## Sr2Ca2Bi2S(100) surface (space group I4/mmm), 12.9 Å film
HSE12 results
computed direct gap E_g,dir: 0.435 eV

## cubic perovskite CsCdCl3, neutral Cs vacancy (VCs), 40-atom cell
PBE0 results
computed energy of the lowest unoccupied state relative to the highest occupied state: 0.000 eV
maximum atom-resolved spin moment: 0.038 μ_B

## Au5Cu4 (space group I4/mmm)
SG4 results
remark: doubtful: it includes the strain energy of another functional's geometry
formation enthalpy: -0.03 eV per atom

## La8As5P (space group I-4)
r²SCAN results
a-axis length: 9.181 Å
c: 9.212 Å

## CrTe2I (space group C2/m), neutral I-on-Te antisite (next to 1 Cr and 2 Te), 24-atom cell
LDA results
remark: doubtful: the moment doesn't fit the electron count, so bands are partly filled on this k-mesh
net spin magnetisation per cell: 15.83 μ_B
maximum atom-resolved spin moment: 2.968 μ_B

## Pb3Sn2S4Se (space group I4mm), (100) surface, 8.3 Å film
PBEsol results
surface energy per unit area: 0.31 J/m2

## Ta10Ge7 (space group P-31m)
r2SCAN-L results
electronic DOS in a window of about ±0.4 eV centered on the Fermi energy: 0.459 states/eV per atom

## Ti4Nb3 (space group P2_1/m)
PBEsol results
electronic DOS in a window of about ±0.4 eV centered on the Fermi energy: 1.589 states/eV per atom

## Fe2Ir3RhPt3 (space group Cm)
r²SCAN results
remark: not the ground state; doubtful: it includes the strain energy of another functional's geometry
Fe2Ir4Pt3–Fe2Rh4Pt3 mixing energy (C2/m endmembers as reference): -3.823 meV/atom

## Ta7Mo (space group P2/m), W incorporated on the Ta sublattice (WTa) (site 2 of 4), 1 in 28
PBEsol results
energy of substitution: -0.14 eV

## SrAgVTe3(001) surface (space group P2_1/m), 9.4 Å film
mBEEF results
vacuum work function: 5.35 eV

## Sb4As2SeS2 (space group C2/m)
SevenNet-l3i5 (machine-learned potential) results
remark: doubtful: it relaxed to a cell whose proportions differ from the given one's by over 8%
transverse acoustic velocity v_T in polycrystalline form: 1.436 km s⁻¹
Debye characteristic temperature from elastic data: 153.8 K

## La2TaNbO8 (space group C2), neutral Ta interstitial (Ta_i), 24-atom cell
HSE06 results
computed widest DOS gap near the Fermi level E_F: 3.193 eV
computed energy of the lowest unoccupied state relative to the highest occupied state: 0.945 eV
net spin magnetisation per cell: 1 μ_B
maximum atom-resolved spin moment: 0.336 μ_B

## Ba2CaWO6 (space group Fm-3m)
PET-OMAD-S (machine-learned potential) results
volume per atom: 14.7 Å³/atom
experiment: Ba2CaWO6 (I4/m): volume = 14.76 Å³/atom (diffraction)

## Cu2ZrS3(001) surface (space group C2/m), 6.4 Å film
BEEF-vdW results
remark: doubtful: it includes the strain energy of another functional's geometry
surface energy per unit area: 0.43 J/m2

## LaFeGe3(100) surface (space group I4mm), 8.6 Å film
PBEsol results
electronic DOS in a window of about ±0.2 eV centered on the Fermi energy: 0.688 states/eV per atom
spin polarization around the Fermi energy: -37.99 %
maximum atom-resolved spin moment: 1.962 μ_B

## Mn2FeAl (space group F-43m), neutral Al vacancy (VAl), 32-atom cell
r²SCAN results
remark: doubtful: a reported test of magnetic order or of stability may not show what is said of it
net spin magnetisation per cell: 73.67 μ_B
maximum atom-resolved spin moment: 3.920 μ_B

## kesterite-type Cu2ZnGeTe4, Ag incorporated on the Cu sublattice (AgCu) (site 2 of 2), 1 in 10
HISS results
remark: doubtful
computed widest DOS gap near the Fermi level E_F: 1.217 eV
computed energy of the lowest unoccupied state relative to the highest occupied state: 1.217 eV

## Hf3Ti3Ge2Si(10-10) surface (space group P-62m), 18.1 Å film
vdW-DF3-opt2 results
vacuum work function: 4.04 eV

## Zn6SeTe5 (space group Pmm2), Cd substituting for Zn (site 1 of 4), 1 in 12
PBEsol results
computed widest DOS gap near the Fermi level E_F: 0.959 eV
computed energy of the lowest unoccupied state relative to the highest occupied state: 0.959 eV

## pyrite-type MgO2, Pt incorporated on the Mg sublattice (PtMg), 12.5% Pt
TASK results
remark: doubtful: the cells may differ in a second way, such as a distortion that only some of them made, so their differences needn't come from the stated change
computed widest DOS gap near the Fermi level E_F: 1.159 eV
computed energy of the lowest unoccupied state relative to the highest occupied state: 1.156 eV
experiment: MgO2 (Pa-3): optical gap = 4.41 eV (nanostructure, UV-Vis absorption)

## Ta3W2Mo (space group P2/m)
PBEsol results
minimum optical phonon frequency ω_min at the Γ point (imaginary modes negative): 99.84 cm⁻¹

## Sc3Hf2NbN6(010) surface (space group C2/m), 9.4 Å film
PBEsol results
electronic DOS in a window of about ±0.2 eV centered on the Fermi energy: 0.548 states/eV per atom

## CsPbBr3 (space group R-3c), Ga incorporated on the Pb sublattice (GaPb), 1 in 6
SOGGA11 results
remark: doubtful: the moment doesn't fit the electron count, so bands are partly filled on this k-mesh
computed widest DOS gap near the Fermi level E_F: 1.532 eV
computed energy of the lowest unoccupied state relative to the highest occupied state: 0.000 eV

## FeRuRh8Ni2 (space group Cm)
MS-PBEl results
electronic DOS in a window of about ±0.4 eV centered on the Fermi energy: 1.256 states/eV per atom
spin polarization around the Fermi energy: -0.55 %
maximum atom-resolved spin moment: 3.241 μ_B

## Ta2WV3C6 (space group P-1), Ti incorporated on the vanadium sublattice (Ti_V) (site 2 of 2), 1 in 6
SevenNet-0 (machine-learned potential) results
energy of substitution: -0.98 eV

## SrCuBiS3(010) surface (space group P2_1/m), 3.9 Å film
vdW-DF2 results
E_vac − E_CBM: 3.47 eV

## Hg2Zn3S3Te2 (space group Cm)
HSE06 results
average nearest-neighbor distance around S (CN = 4): 2.472 Å

## HfZr2TiO8 (space group C2/m), neutral O vacancy (VO) (next to 1 Hf, 1 Ti and 1 Zr), 36-atom cell
HSE06 results
mean outward displacement of first-shell atoms from the defect site: 0.041 Å
largest displacement of a host atom: 0.129 Å

## Ba2CdB2O6, (100) film, about 8 Å thick
PBEsol results
a-axis length: 5.335 Å
b lattice parameter: 6.521 Å
mean distance to the closest neighbouring atom: 1.707 Å
thickness t measured between outermost atomic centres: 7.991 Å

## In2Al2PAs3 (space group Cmm2)
LDA results
volume per atom: 24.0 Å³/atom

## Pd5ZnP (space group P4/mmm), neutral Pd interstitial (Pd_i), 28-atom cell, from the pure elements
OFR2 results
remark: doubtful: it includes the strain energy of another functional's geometry
defect formation enthalpy ΔH_f: 1.91 eV